Relaxed structures from a DFT study of N on O's site in ZrSiO4 (I41/amd)

They can include metastable forms and reference structures, such as a clean host or a free molecule. Learned potentials proposed many of the starting structures, and made any amorphous part.

A periodic cell (NO167Si42Zr42, charge +1, atomic moments summing to 1.4 μB), relaxed in r2SCAN:
252
Lattice="-13.2452 0 5.988 -6.6226 -13.2452 0 3.3113 3.3113 14.9701" pbc="T T T"
O -4.54 -8.283 0.322
Si -3.309 -4.97 0.748
O -6.623 -10.401 1.132
N -6.623 -12.936 1.422
O -9.91 -12.809 1.832
O -3.315 -6.19 1.82
O -3.301 -3.748 1.819
Si -6.622 -4.957 2.249
Zr -3.324 -1.658 2.248
Si -6.623 -11.444 2.345
O -7.837 -8.293 2.669
O -5.41 -8.293 2.668
O -5.404 -1.652 2.673
O -1.214 -1.652 2.659
O -12.032 -11.59 3.322
O -7.842 -4.962 3.318
O -5.401 -4.96 3.317
O -7.858 -11.498 3.361
O -5.389 -11.498 3.362
Zr -9.931 -4.97 3.743
Zr -3.313 -4.968 3.743
Si -6.626 -1.654 3.744
Zr -9.96 -11.584 3.759
Si -6.624 -8.273 3.752
O -9.943 -9.496 4.17
O -9.933 -7.06 4.168
O -3.317 -7.059 4.165
O -9.933 -2.876 4.167
O -3.303 -2.869 4.163
O -3.305 -0.432 4.169
O -13.251 -9.514 4.814
O -6.624 -9.486 4.835
O -13.248 -7.079 4.811
O -6.623 -7.05 4.814
O -6.625 -2.873 4.816
O -6.627 -0.435 4.817
O 0.001 -0.413 4.804
Zr -13.258 -11.598 5.248
Si -9.937 -8.277 5.244
Zr -13.245 -5.013 5.222
Zr -6.624 -4.961 5.24
Si -9.932 -1.657 5.238
Si -3.307 -1.653 5.241
Zr -6.624 -11.576 5.295
O -17.828 -11.632 5.691
O -15.369 -11.594 5.66
O -11.164 -11.59 5.671
O -8.722 -11.589 5.68
O -11.159 -4.972 5.665
O -8.718 -4.966 5.664
O -4.531 -4.959 5.66
O -2.091 -4.96 5.659
O -15.343 -8.288 6.313
O -11.158 -8.282 6.314
O -8.716 -8.277 6.316
O -4.531 -8.278 6.312
O -11.159 -1.663 6.306
O -8.718 -1.651 6.317
O -4.529 -1.654 6.31
O -2.086 -1.65 6.312
Si -16.581 -11.596 6.742
Si -9.944 -11.588 6.747
Zr -13.248 -8.302 6.738
Zr -6.626 -8.267 6.743
Si -9.937 -4.969 6.737
Si -3.311 -4.96 6.731
Zr -13.243 -1.802 6.705
Zr -6.618 -1.659 6.738
O -13.254 -10.383 7.163
O -6.621 -10.369 7.178
O -13.247 -6.224 7.159
O -6.623 -6.183 7.159
O -13.244 -3.807 7.162
O -6.626 -3.745 7.161
O -6.632 0.43 7.164
O 0.002 0.439 7.174
O -16.569 -10.372 7.807
O -9.94 -10.368 7.818
O -9.936 -6.187 7.811
O -3.311 -6.18 7.801
O -9.944 -3.747 7.808
O -3.31 -3.741 7.806
O -9.961 0.435 7.82
O -3.318 0.437 7.817
Si -13.245 -11.599 8.239
Zr -16.553 -8.279 8.235
Zr -9.937 -8.278 8.237
Zr -3.309 -8.273 8.22
Si -13.245 -5.022 8.244
Si -6.624 -4.964 8.233
Zr -9.919 -1.659 8.236
Zr -3.31 -1.65 8.236
Si 0.002 1.655 8.252
O -12.03 -1.654 8.647
O -14.467 -8.291 8.661
O -12.028 -8.291 8.661
O -7.843 -8.277 8.659
O -5.403 -8.274 8.659
O -7.84 -1.655 8.662
O -5.402 -1.655 8.658
O -1.217 -1.654 8.659
O -14.464 -11.594 9.311
O -12.026 -11.594 9.31
O -14.466 -4.989 9.307
O -12.025 -4.988 9.309
O -7.843 -4.965 9.306
O -5.404 -4.965 9.304
O -1.219 1.655 9.317
O 1.224 1.655 9.319
Zr -16.533 -11.586 9.748
Zr -9.935 -11.586 9.736
Si -13.246 -8.286 9.734
Si -6.623 -8.277 9.73
Zr -9.931 -4.969 9.733
Zr -3.311 -4.952 9.717
Si -6.618 -1.655 9.734
Si 0.002 -1.655 9.733
Si -13.244 -1.642 9.734
O -3.31 -7.045 10.136
O -16.55 -9.497 10.158
O -9.932 -9.496 10.16
O -9.934 -7.058 10.158
O -9.94 -2.872 10.153
O -3.311 -2.867 10.153
O -9.939 -0.434 10.157
O -3.31 -0.43 10.158
O -13.244 -9.502 10.81
O -6.622 -9.495 10.806
O -13.245 -7.063 10.804
O -6.625 -7.058 10.805
O -13.244 -2.867 10.796
O -6.622 -2.875 10.805
O -6.621 -0.436 10.807
O 0.005 -0.437 10.808
Si -16.556 -8.276 11.228
Si -9.935 -8.276 11.23
Si -3.312 -8.266 11.193
Zr -13.244 -4.971 11.23
Zr -6.623 -4.965 11.226
Si -9.936 -1.655 11.23
Si -3.311 -1.649 11.229
Zr -6.614 1.654 11.236
Zr 0 1.653 11.234
O -4.531 -4.95 11.643
O -2.09 -4.95 11.643
O -17.771 -11.594 11.67
O -15.332 -11.592 11.658
O -11.151 -4.964 11.652
O -8.711 -4.967 11.654
O -4.527 1.661 11.657
O -2.088 1.662 11.658
O 2.094 1.677 11.665
O -15.337 -8.275 12.3
O -11.15 -8.276 12.306
O -8.713 -8.276 12.303
O -4.527 -8.258 12.279
O -11.156 -1.652 12.302
O -8.715 -1.656 12.301
O -4.529 -1.651 12.303
O -2.091 -1.651 12.302
Zr -13.242 -8.279 12.726
Zr -6.637 -8.283 12.716
Si -9.932 -4.965 12.725
Si -3.311 -4.933 12.708
Zr -13.244 -1.657 12.73
Zr -6.622 -1.658 12.727
Zr -0.002 -1.661 12.725
Si -9.926 1.653 12.736
Si -3.307 1.664 12.728
O -13.243 -6.185 13.146
O -6.62 -3.753 13.148
O -13.243 -3.745 13.145
O -13.244 -10.371 13.155
O -6.617 -10.368 13.153
O -6.604 -6.198 13.156
O -6.621 0.434 13.153
O 0.002 0.435 13.152
O -16.55 -10.371 13.803
O -9.928 -10.363 13.802
O -9.928 -6.186 13.798
O -3.311 -6.164 13.773
O -9.932 -3.746 13.798
O -3.31 -3.734 13.8
O -9.925 0.435 13.808
O -3.308 0.445 13.801
Zr -3.312 -8.219 14.116
Zr -9.929 -8.274 14.226
Si -13.242 -4.965 14.219
Si -6.618 -4.971 14.222
Zr -9.931 -1.657 14.224
Zr -3.311 -1.639 14.22
Si -6.621 1.654 14.225
Si 0.002 1.655 14.222
O -14.462 -8.276 14.644
O -12.02 -8.278 14.647
O -7.813 -8.279 14.642
O -12.024 -1.655 14.648
O -7.84 -1.66 14.647
O -5.4 -1.655 14.648
O -1.217 -1.655 14.646
O -5.352 -8.319 14.675
O -14.463 -4.964 15.29
O -12.023 -4.966 15.292
O -7.836 -4.969 15.296
O -5.394 -4.971 15.293
O 1.228 1.648 15.291
O -7.839 1.653 15.302
O -5.401 1.655 15.297
O -1.214 1.661 15.3
Si -13.243 -8.278 15.715
Si -6.602 -8.283 15.724
Zr -9.932 -4.966 15.716
Zr -3.312 -4.931 15.717
Si -6.621 -1.658 15.72
Zr -9.929 1.655 15.724
Zr -3.313 1.661 15.72
O -16.556 -9.494 16.132
O -9.928 -9.495 16.144
O -9.929 -7.059 16.142
O -9.933 -2.877 16.141
O -3.31 -2.869 16.148
O -3.309 -0.43 16.143
O -9.932 -0.434 16.154
O -13.245 -9.496 16.792
O -13.243 -7.06 16.791
O -6.614 -7.059 16.79
O -13.244 -2.875 16.793
O -6.616 -2.879 16.792
O -6.627 -0.439 16.794
Si -9.935 -8.276 17.215
Zr -13.244 -4.967 17.211
Zr -6.627 -4.967 17.218
Si -9.933 -1.661 17.215
Zr -6.62 1.652 17.216
O -11.157 -4.981 17.639
O -8.716 -4.977 17.639
O -4.531 1.659 17.641
O -8.712 1.677 17.652
O -15.342 -8.259 18.266
O -11.157 -8.28 18.287
O -11.152 -1.669 18.29
O -8.714 -1.671 18.29
Zr -13.234 -8.285 18.701
Si -9.937 -4.986 18.708
Si -9.932 1.675 18.722
O -13.265 -6.2 19.143
O -13.245 -3.755 19.136
O -6.625 2.877 19.138
O -9.933 0.425 19.769
O -9.933 2.892 19.816
Si -13.25 -4.974 20.209
O -12.021 -1.662 20.634

A periodic cell (NO167Si42Zr42, charge +3, atomic moments summing to 1.4 μB), relaxed in r2SCAN with forces of up to 0.31 eV/Å left:
252
Lattice="-13.2452 0 5.988 -6.6226 -13.2452 0 3.3113 3.3113 14.9701" pbc="T T T"
O -4.556 -8.191 0.373
Si -3.32 -4.933 0.733
O -6.412 -10.296 1.073
O -10.033 -12.814 1.793
O -3.314 -6.158 1.821
O -3.327 -3.739 1.825
N -7.277 -12.573 1.989
Si -5.329 -10.305 2.24
Si -6.619 -4.949 2.243
Zr -3.349 -1.661 2.249
O -7.817 -8.248 2.586
O -1.241 -1.778 2.704
O -5.423 -1.657 2.674
O -5.397 -8.7 2.761
O -7.792 -11.987 2.992
O -12.046 -11.584 3.326
O -7.839 -4.974 3.312
O -5.399 -4.958 3.311
Zr -9.995 -11.612 3.689
Zr -9.937 -4.968 3.743
Si -6.64 -1.653 3.749
Si -6.735 -8.335 3.768
Zr -3.316 -4.928 3.76
O -9.889 -9.513 4.139
O -9.923 -7.076 4.143
O -3.336 -7.083 4.137
O -3.318 -0.441 4.146
O -9.956 -2.875 4.185
O -3.341 -2.872 4.176
O -6.801 -9.573 4.791
O -13.251 -9.506 4.817
O -13.254 -7.074 4.815
O -6.559 -7.097 4.759
O -6.634 -2.876 4.818
O -6.64 -0.432 4.822
O 0.021 -0.43 4.806
Si -9.912 -8.293 5.218
Zr -13.244 -4.981 5.225
Zr -6.627 -4.963 5.226
Si -3.316 -1.646 5.241
Zr -13.243 -11.595 5.253
Zr -6.567 -11.635 5.281
Si -9.954 -1.654 5.253
O -11.132 -11.591 5.638
O -8.679 -11.617 5.552
O -17.858 -11.781 5.687
O -15.376 -11.532 5.708
O -11.16 -4.984 5.662
O -8.718 -4.986 5.653
O -4.536 -4.972 5.65
O -2.1 -4.97 5.65
O -4.54 -8.362 6.256
O -15.357 -8.312 6.332
O -11.134 -8.301 6.287
O -8.695 -8.26 6.294
O -8.736 -1.651 6.331
O -2.083 -1.654 6.295
O -11.175 -1.62 6.337
O -4.534 -1.639 6.311
Si -16.612 -11.708 6.703
Si -9.88 -11.596 6.68
Zr -13.197 -8.288 6.709
Zr -6.617 -8.291 6.749
Si -9.936 -4.985 6.729
Si -3.318 -4.97 6.726
Zr -6.626 -1.662 6.738
Zr -13.28 -1.756 6.801
O -6.625 -6.201 7.129
O -6.638 -3.756 7.142
O -13.232 -10.369 7.157
O -6.586 -10.394 7.151
O -13.257 -6.208 7.154
O -13.242 -3.777 7.16
O -6.631 0.443 7.157
O 0.028 0.43 7.163
O -16.97 -10.365 7.702
O -9.868 -10.376 7.756
O -9.936 -6.202 7.802
O -3.325 -6.197 7.783
O -9.948 -3.758 7.797
O -3.315 -3.746 7.793
O -3.258 0.441 7.767
O -9.898 0.457 7.885
Si -13.218 -11.587 8.232
Zr -9.91 -8.29 8.22
Zr -3.302 -8.281 8.223
Zr -16.409 -8.142 8.229
Si -13.252 -5.002 8.24
Si -6.636 -4.98 8.209
Zr -9.929 -1.698 8.24
Zr -3.309 -1.647 8.222
Si 0.036 1.646 8.247
O -14.421 -8.284 8.648
O -12.002 -8.294 8.642
O -7.824 -8.296 8.642
O -5.393 -8.285 8.638
O -12.053 -1.622 8.643
O -5.409 -1.644 8.648
O -7.85 -1.652 8.661
O -1.216 -1.656 8.658
O -12.001 -11.596 9.297
O -14.457 -11.545 9.291
O -14.477 -4.984 9.3
O -12.031 -4.982 9.303
O -7.854 -4.979 9.285
O -5.416 -4.974 9.276
O -1.189 1.654 9.305
O 1.248 1.652 9.326
O -18.549 -11.383 9.396
Zr -9.896 -11.589 9.702
Si -13.197 -8.291 9.737
Si -6.608 -8.284 9.722
Zr -9.94 -4.996 9.727
Zr -3.328 -4.951 9.694
Si -13.252 -1.671 9.747
Si -0.002 -1.655 9.739
Si -6.622 -1.647 9.728
Zr -16.437 -11.693 9.879
O -16.46 -9.523 10.097
O -9.927 -9.508 10.134
O -9.932 -7.076 10.145
O -3.319 -7.039 10.139
O -9.954 -2.899 10.149
O -3.32 -2.859 10.14
O -3.307 -0.421 10.133
O -9.941 -0.479 10.191
O -13.227 -9.512 10.8
O -6.608 -9.497 10.802
O -13.235 -7.066 10.795
O -6.621 -7.062 10.786
O -13.216 -2.881 10.821
O -6.624 -2.867 10.795
O -6.635 -0.421 10.796
O 0.009 -0.434 10.812
Si -16.543 -8.319 11.201
Si -9.938 -8.294 11.218
Si -3.321 -8.253 11.205
Zr -13.243 -4.975 11.232
Zr -6.645 -4.962 11.194
Si -3.315 -1.637 11.211
Zr 0.018 1.657 11.244
Si -9.94 -1.712 11.255
Zr -6.557 1.652 11.251
O -11.162 -4.979 11.649
O -8.727 -4.972 11.643
O -4.557 -4.934 11.605
O -2.106 -4.929 11.625
O -4.505 1.668 11.647
O -2.069 1.669 11.647
O -17.728 -11.624 11.703
O -15.299 -11.629 11.699
O 2.102 1.72 11.714
O -15.338 -8.284 12.285
O -11.156 -8.292 12.293
O -8.718 -8.288 12.288
O -4.533 -8.254 12.294
O -11.155 -1.677 12.323
O -8.715 -1.684 12.311
O -4.535 -1.623 12.286
O -2.097 -1.635 12.29
Zr -13.24 -8.281 12.728
Zr -6.648 -8.275 12.704
Si -9.943 -4.973 12.722
Si -3.341 -4.913 12.658
Zr -13.241 -1.68 12.746
Zr -6.626 -1.655 12.723
Zr -0.003 -1.652 12.72
Si -3.286 1.681 12.718
Si -9.893 1.633 12.79
O -13.255 -6.194 13.143
O -6.64 -6.188 13.123
O -6.652 -3.745 13.132
O -13.243 -10.374 13.159
O -6.621 -10.355 13.169
O -13.254 -3.759 13.152
O -6.604 0.436 13.163
O 0.015 0.442 13.159
O -3.348 -6.129 13.738
O -16.523 -10.376 13.826
O -9.922 -10.356 13.8
O -9.945 -6.192 13.795
O -9.944 -3.757 13.8
O -3.354 -3.704 13.751
O -9.906 0.419 13.846
O -3.306 0.46 13.79
Zr -3.346 -8.195 14.145
Zr -9.941 -8.273 14.219
Si -13.258 -4.979 14.221
Si -6.678 -4.969 14.188
Zr -9.931 -1.667 14.247
Zr -3.316 -1.592 14.195
Si -6.622 1.654 14.239
Si -0.003 1.662 14.23
O -14.468 -8.275 14.645
O -12.031 -8.274 14.649
O -7.835 -8.245 14.623
O -1.228 -1.647 14.639
O -5.373 -8.266 14.666
O -12.025 -1.66 14.659
O -7.837 -1.651 14.65
O -5.393 -1.665 14.651
O -14.479 -4.976 15.288
O -12.043 -4.974 15.298
O -7.867 -4.979 15.292
O -5.442 -4.97 15.25
O -1.228 1.641 15.295
O -7.838 1.653 15.323
O -5.402 1.662 15.307
O 1.21 1.669 15.325
Zr -3.412 -4.853 15.574
Si -13.251 -8.274 15.719
Si -6.628 -8.275 15.702
Zr -9.964 -4.969 15.714
Si -6.618 -1.651 15.72
Zr -3.32 1.673 15.722
Zr -9.92 1.662 15.774
O -16.556 -9.481 16.143
O -9.947 -7.055 16.15
O -3.322 -0.431 16.132
O -9.945 -9.491 16.15
O -9.938 -2.877 16.153
O -3.265 -2.878 16.157
O -9.931 -0.425 16.182
O -13.255 -9.489 16.802
O -13.256 -7.059 16.803
O -6.597 -7.068 16.793
O -13.253 -2.875 16.8
O -6.62 -2.88 16.784
O -6.624 -0.438 16.803
Si -9.96 -8.273 17.219
Zr -13.263 -4.962 17.211
Zr -6.662 -4.96 17.201
Si -9.937 -1.659 17.228
Zr -6.626 1.655 17.233
O -11.178 -4.983 17.649
O -8.727 -4.979 17.641
O -4.545 1.658 17.647
O -8.717 1.729 17.715
O -11.168 -8.273 18.31
O -15.362 -8.249 18.293
O -11.153 -1.662 18.305
O -8.718 -1.665 18.302
Zr -13.254 -8.285 18.689
Si -9.951 -4.979 18.707
Si -9.938 1.721 18.794
O -13.25 -3.754 19.147
O -13.334 -6.206 19.184
O -6.605 2.883 19.154
O -9.94 0.464 19.829
O -9.969 2.918 19.94
Si -13.285 -4.962 20.227
O -12.024 -1.649 20.641

A periodic cell (NO167Si42Zr42, atomic moments summing to 0.7 μB), relaxed in r2SCAN:
252
Lattice="-13.2452 0 5.988 -6.6226 -13.2452 0 3.3113 3.3113 14.9701" pbc="T T T"
O -4.53 -8.269 0.327
Si -3.31 -4.966 0.748
N -6.624 -12.816 1.175
O -6.623 -10.309 1.191
O -9.927 -12.804 1.828
O -3.309 -6.184 1.823
O -3.309 -3.746 1.82
Si -6.622 -4.953 2.248
Zr -3.307 -1.654 2.246
Si -6.624 -11.51 2.278
O -7.845 -8.256 2.677
O -5.401 -8.256 2.678
O -5.401 -1.651 2.671
O -1.224 -1.679 2.668
O -12.03 -11.587 3.321
O -7.851 -11.531 3.337
O -5.398 -11.532 3.338
O -7.842 -4.959 3.319
O -5.403 -4.958 3.32
Si -6.623 -8.263 3.747
Zr -9.934 -4.965 3.742
Zr -3.312 -4.964 3.744
Si -6.622 -1.653 3.742
Zr -9.941 -11.583 3.75
O -9.939 -9.493 4.17
O -9.938 -7.055 4.169
O -3.309 -7.054 4.171
O -9.934 -2.875 4.166
O -3.314 -2.873 4.168
O -3.308 -0.432 4.17
O -13.248 -9.505 4.815
O -6.623 -9.482 4.822
O -13.247 -7.069 4.814
O -6.624 -7.047 4.822
O -6.623 -2.871 4.816
O -6.624 -0.434 4.816
O -0.001 -0.427 4.802
Zr -13.251 -11.593 5.242
Si -9.937 -8.274 5.242
Zr -13.245 -4.988 5.235
Zr -6.623 -4.961 5.242
Si -9.932 -1.654 5.237
Si -3.312 -1.653 5.24
Zr -6.624 -11.58 5.252
O -17.786 -11.598 5.68
O -15.344 -11.59 5.665
O -11.158 -11.588 5.667
O -8.718 -11.586 5.672
O -11.154 -4.97 5.664
O -8.715 -4.965 5.665
O -4.531 -4.964 5.666
O -2.092 -4.964 5.666
O -15.337 -8.28 6.312
O -11.156 -8.279 6.315
O -8.717 -8.274 6.314
O -4.53 -8.275 6.315
O -11.154 -1.655 6.306
O -8.715 -1.653 6.313
O -4.531 -1.653 6.313
O -2.092 -1.653 6.313
Si -16.558 -11.587 6.743
Si -9.939 -11.588 6.741
Zr -13.248 -8.289 6.738
Zr -6.624 -8.271 6.738
Si -9.935 -4.967 6.737
Si -3.311 -4.965 6.738
Zr -13.245 -1.708 6.712
Zr -6.624 -1.655 6.738
O -13.248 -10.375 7.163
O -6.626 -10.367 7.162
O -13.246 -6.209 7.164
O -6.623 -6.183 7.164
O -13.245 -3.781 7.157
O -6.624 -3.745 7.163
O -6.626 0.435 7.163
O -0.002 0.438 7.159
O -16.553 -10.366 7.812
O -9.938 -10.369 7.813
O -9.935 -6.186 7.81
O -3.311 -6.185 7.81
O -9.936 -3.747 7.809
O -3.312 -3.746 7.81
O -9.942 0.44 7.818
O -3.316 0.437 7.812
Si -13.246 -11.592 8.237
Si -6.625 -11.589 8.233
Zr -16.558 -8.274 8.236
Zr -9.936 -8.277 8.235
Zr -3.311 -8.277 8.234
Si -13.245 -4.991 8.237
Si -6.623 -4.964 8.236
Zr -9.938 -1.655 8.235
Zr -3.312 -1.654 8.234
O -14.466 -8.281 8.661
O -12.026 -8.282 8.662
O -7.844 -8.276 8.658
O -5.403 -8.276 8.658
O -12.021 -1.679 8.657
O -7.844 -1.654 8.66
O -5.404 -1.654 8.659
O -1.221 -1.655 8.656
O -14.464 -11.589 9.31
O -12.026 -11.59 9.308
O -14.464 -4.977 9.309
O -12.026 -4.978 9.309
O -7.842 -4.965 9.308
O -5.403 -4.965 9.308
O -1.221 1.655 9.305
O 1.218 1.656 9.302
Zr -16.553 -11.584 9.739
Si -13.246 -8.279 9.733
Si -6.624 -8.277 9.729
Zr -9.934 -4.966 9.732
Zr -3.312 -4.965 9.731
Si -13.245 -1.654 9.722
Si -6.624 -1.654 9.731
Si -0.001 -1.656 9.729
Zr -3.312 1.657 9.732
O -16.553 -9.493 10.159
O -9.933 -9.497 10.157
O -9.933 -7.058 10.156
O -3.312 -7.059 10.154
O -9.931 -2.875 10.157
O -3.312 -2.872 10.155
O -9.938 -0.433 10.158
O -3.312 -0.434 10.155
O -13.244 -9.498 10.806
O -6.625 -9.497 10.8
O -13.245 -7.059 10.806
O -6.625 -7.059 10.803
O -13.245 -2.869 10.806
O -6.623 -2.874 10.804
O -6.623 -0.435 10.804
O -0.001 -0.437 10.802
Si -16.555 -8.273 11.231
Si -9.933 -8.277 11.228
Si -3.312 -8.28 11.225
Zr -13.245 -4.963 11.229
Zr -6.621 -4.965 11.229
Si -9.935 -1.654 11.229
Si -3.312 -1.653 11.228
Zr -6.62 1.656 11.229
Zr 0.002 1.653 11.224
O 2.092 1.638 11.638
O -17.776 -11.589 11.66
O -15.335 -11.588 11.655
O -11.153 -4.966 11.652
O -8.713 -4.968 11.653
O -4.53 -4.962 11.65
O -2.092 -4.962 11.65
O -4.529 1.659 11.653
O -2.09 1.658 11.651
O -15.336 -8.275 12.303
O -11.151 -8.276 12.302
O -8.712 -8.276 12.299
O -4.535 -8.278 12.293
O -11.155 -1.654 12.301
O -8.715 -1.655 12.301
O -4.532 -1.651 12.299
O -2.091 -1.651 12.299
Zr -13.244 -8.276 12.725
Zr -6.622 -8.28 12.722
Si -9.933 -4.966 12.724
Si -3.311 -4.96 12.724
Zr -13.246 -1.654 12.721
Zr -6.623 -1.655 12.724
Zr 0 -1.657 12.723
Si -9.931 1.656 12.728
Si -3.309 1.66 12.724
O -13.241 -10.368 13.149
O -6.622 -10.369 13.145
O -13.245 -6.184 13.149
O -13.245 -3.745 13.149
O -6.623 -3.747 13.148
O -6.62 0.438 13.148
O 0 0.436 13.147
O -6.618 -6.188 13.152
O -16.554 -10.37 13.799
O -9.931 -10.366 13.796
O -9.933 -6.185 13.797
O -3.311 -6.173 13.799
O -9.934 -3.747 13.796
O -3.311 -3.733 13.791
O -9.93 0.435 13.799
O -3.31 0.441 13.796
Zr -9.931 -8.275 14.222
Zr -3.312 -8.276 14.216
Si -13.245 -4.965 14.222
Si -6.623 -4.966 14.222
Zr -9.934 -1.657 14.222
Zr -3.31 -1.646 14.221
Si -6.619 1.657 14.22
Si -0.002 1.657 14.218
O -14.463 -8.276 14.646
O -12.023 -8.275 14.645
O -7.836 -8.277 14.645
O -12.027 -1.655 14.645
O -7.842 -1.656 14.645
O -5.403 -1.653 14.645
O -1.218 -1.653 14.645
O -5.394 -8.285 14.662
O -14.465 -4.966 15.294
O -12.026 -4.966 15.294
O -7.844 -4.965 15.293
O -5.406 -4.958 15.296
O -7.84 1.655 15.29
O -5.401 1.657 15.294
O -1.218 1.66 15.293
O 1.221 1.657 15.287
Si -13.244 -8.277 15.717
Si -6.624 -8.275 15.724
Zr -9.934 -4.968 15.718
Zr -3.312 -4.942 15.715
Si -6.622 -1.655 15.718
Zr -9.933 1.651 15.715
Zr -3.309 1.662 15.719
O -16.556 -9.5 16.141
O -9.933 -9.494 16.143
O -9.934 -7.058 16.143
O -9.934 -2.879 16.14
O -3.31 -2.858 16.143
O -9.934 -0.443 16.141
O -3.31 -0.424 16.144
O -13.243 -9.497 16.788
O -13.244 -7.059 16.791
O -6.629 -7.054 16.794
O -13.247 -2.876 16.789
O -6.622 -2.873 16.791
O -6.622 -0.436 16.79
Si -9.936 -8.276 17.217
Zr -13.247 -4.967 17.216
Zr -6.622 -4.963 17.217
Si -9.934 -1.662 17.214
Zr -6.622 1.654 17.212
O -11.155 -4.972 17.64
O -8.716 -4.969 17.64
O -8.713 1.638 17.627
O -4.53 1.659 17.64
O -15.334 -8.279 18.281
O -11.157 -8.278 18.288
O -11.155 -1.668 18.285
O -8.714 -1.667 18.286
Zr -13.248 -8.281 18.711
Si -9.935 -4.975 18.711
Si -9.934 1.641 18.698
O -13.252 -6.19 19.141
O -13.245 -3.749 19.136
O -6.623 2.876 19.134
O -9.934 0.413 19.765
O -9.934 2.862 19.757
Si -13.246 -4.967 20.211
O -12.025 -1.66 20.633
